With r²SCAN, we obtain for rock-salt SrSe [Fm-3m] (at 2 GPa) an a-axis lattice constant of 6.193 angstrom, a density of 4.659 g/cm3, an average distance from each atom to its closest neighbor of 3.096 angstrom, a minimum first-shell coordination distance d_min of Sr of 3.096 angstrom, a maximum first-shell bond length around strontium of 3.096 angstrom and a ΔV/V of -3.995 %. In experiments on SrSe (B1, Fm-3m) at ambient pressure, a = 6.226 Å. In experiments on SrSe (Fm-3m) at ambient pressure, the density is 4.54 g/cm³.
Calculations on W2TeS6O3 [Cmmm, No. 65] with PET-OMat-S (machine-learned potential) yield a bulk modulus B of 72 GPa.
Calculations on Nb6AlBi [Pm-3] with optB88-vdW yield a DOS within ~0.2 eV of E_F of 1.286 states/eV per atom.
With GGA-PBE, we obtain for Ti2WRu3 [Cmmm, No. 65] (-1% [100] uniaxial strain) a maximum first-shell bond length around titanium of 2.675 angstrom and a strain averaged over the two transverse directions of 0.361 %.
Calculations on a 2D sheet of ordered GeTe0.5Se0.5 (-1% uniaxial strain along the shortest lattice vector) with LDA yield a valence band maximum below the vacuum level of 4.61 eV.
With GGA-PBE, we obtain for fluorite-type AuGa2 a DOS within ~0.2 eV of E_F of 0.312 states/eV per atom and an average Fermi velocity of 11.17 10⁵ m/s.
Calculations on α-beryllium dichloride with PET-OMAD-S+D3(BJ) (machine-learned potential) yield a ΔE_f of -1.50 eV/atom. Experiment gives BeCl2 (Ibam) a formation enthalpy of -494 kJ/mol (SiS2 type).
Calculations on Mg3SeTe2 [P3m1, No. 156] with HSEsol yield a calculated lowest direct band-gap energy E_dir of 2.579 eV.
Calculations on FePd [Pm-3m] (at 1.5 GPa) with LDA (remark: not the ground state) yield a magnetic moment of 1.66 Bohr magnetons per atom. As measured, FePd (disordered fcc, Fm-3m) at ambient pressure has a saturation moment per atom of 1.5 μB (298 K, atomically disordered).
Calculations on a 2D sheet of elemental phosphorus (P) with GGA-PBEsol yield a calculated band gap E_g of 0.67 eV.
With GGA-PBE, we obtain for magnesium monoxide (MgO) [Pm-3n, No. 223] a V/N of 14.8 Å³ per atom. Experimentally, MgO (Fm-3m) has a volume of 9.34 Å³/atom (296 K, diffraction).
Calculations on platinum monogermanide (PtGe) [F-43m, No. 216] with GGA-PBEsol yield a DOS within ~0.2 eV of E_F of 0.428 states/eV per atom and an average Fermi velocity of 9.379 10⁵ m/s.
With SevenNet-l3i5 (machine-learned potential), we obtain for Y2Sc3N5 [R-3m, No. 166] (biaxially strained by -2.25% in the (10-10) plane) a V/N of 12.4 Å³ per atom.
With PET-OMat-S (machine-learned potential), we obtain for TaReAl10 [P312, No. 149] an elastic stiffness constant C44 of 100.9 GPa.
With GLLB-SC, we obtain for ordered Mg0.25Zn0.75Se [P3m1, No. 156] a m_e* of 0.14 mₑ.
With r²SCAN, we obtain for TiO2 [P3221] (+1.6% uniaxial strain along [1-100]) (remark: doubtful) a directionally averaged hole effective mass (harmonic mean) of 1.751 mₑ. Measurements on unstrained TiO2 (anatase, I41/amd) find a hole mass of 0.8 m_e (298 K).
Calculations on lanthanum scandium oxide (LaScO3) [P3m1, No. 156] with WC (remark: doubtful) yield a directionally averaged hole effective mass (harmonic mean) of 1.998 mₑ.
Calculations on MgZnO2 [R-3m] (+0.75% biaxial strain in the (0001) plane) with rigid-ion Morse (force field) yield a lowest zone-center optical phonon frequency (negative if imaginary) of 190.1 cm-1.
Calculations on Nb3VCN3 [Pmm2, No. 25] (-2% [010] uniaxial strain) with r²SCAN yield a calculated band gap E_g of 0.00 eV.
With PET-OMAD-S (machine-learned potential), we obtain for In5AlN6 [R3, No. 146] (biaxially strained by -1.2% in the (0001) plane) a V/N of 14.3 Å³ per atom.
Calculations on InAu2N [P4/mmm, No. 123] with GGA-PBEsol (remark: without LO-TO splitting) yield a highest-frequency Γ mode without LO–TO splitting of 519 cm-1.
With PBE+U, we obtain for Fe2MnO5 [Cmcm] an a-axis lattice constant of 3.815 angstrom, a cell parameter along the b axis of 9.892 angstrom and a c of 9.784 angstrom.
With GGA-PBE, we obtain for CoPt2Ni [Cmmm, No. 65] a DOS within ~0.2 eV of E_F of 1.277 states/eV per atom, an average Fermi velocity of 2.951 10⁵ m/s, a spin polarisation of the electronic states near the Fermi level of -65.70 % and a maximum atom-resolved spin moment of 1.947 μB.
Calculations on cubic Laves phase CaPd2 (at 1.5 GPa) with SevenNet-l3i5 (machine-learned potential) yield a V/N of 19.1 Å³ per atom.
Calculations on ordered ZnS0.25Se0.75 [Pm, No. 6] with Stillinger-Weber (force field) yield a V/N of 22.1 Å³ per atom.
Calculations on MoPb2 [P6_422, No. 181] with EAM (force field) yield a V/N of 25.5 Å³ per atom.
With r²SCAN, we obtain for ordered PbZr0.5Ti0.5O3 [P4mm, No. 99] a V/N of 13.8 Å³ per atom.
Calculations on cubic SrHfO3 [Pm-3m] with GGA-PBE yield a relative total energy (I4/mcm phase taken as zero) of 26.36 meV per atom.
With GGA-PBE, we obtain for zinc metaphosphate (ZnP2O6) [C2/c, No. 15] an a-axis lattice constant of 9.992 angstrom, a cell parameter along the b axis of 9.144 angstrom, a c of 5.027 angstrom, a density of 3.426 g/cm3, an average distance from each atom to its closest neighbor of 1.587 angstrom and an angle between the a and c axes of the conventional cell of 109.5 deg. In experiments on ZnP2O6 (C2/c), a = 9.734, b = 8.889, c = 4.963 Å (diffraction structure determination, on the paper's own axes). In experiments on ZnP2O6 (amorphous), the density is 2.88 g/cm³ (melt-quenched glass).
With LDA, we obtain for Ge2As2Te5 [P-3m1, No. 164] (P-3m1 configuration, 0% heteroatomic pairs) a DOS within ~0.4 eV of E_F of 0.415 states/eV per atom.
Calculations on a 2D sheet of Ge2MnSe4 with LDA yield a ΔE_f of -0.24 eV/atom.
With PET-OMAD-S (machine-learned potential), we obtain for lead(II) metasilicate (PbSiO3) [Pm-3m, No. 221] (in the unit cell of PbGeO3) (remark: without LO-TO splitting) a highest-frequency Γ mode without LO–TO splitting of 436 cm-1.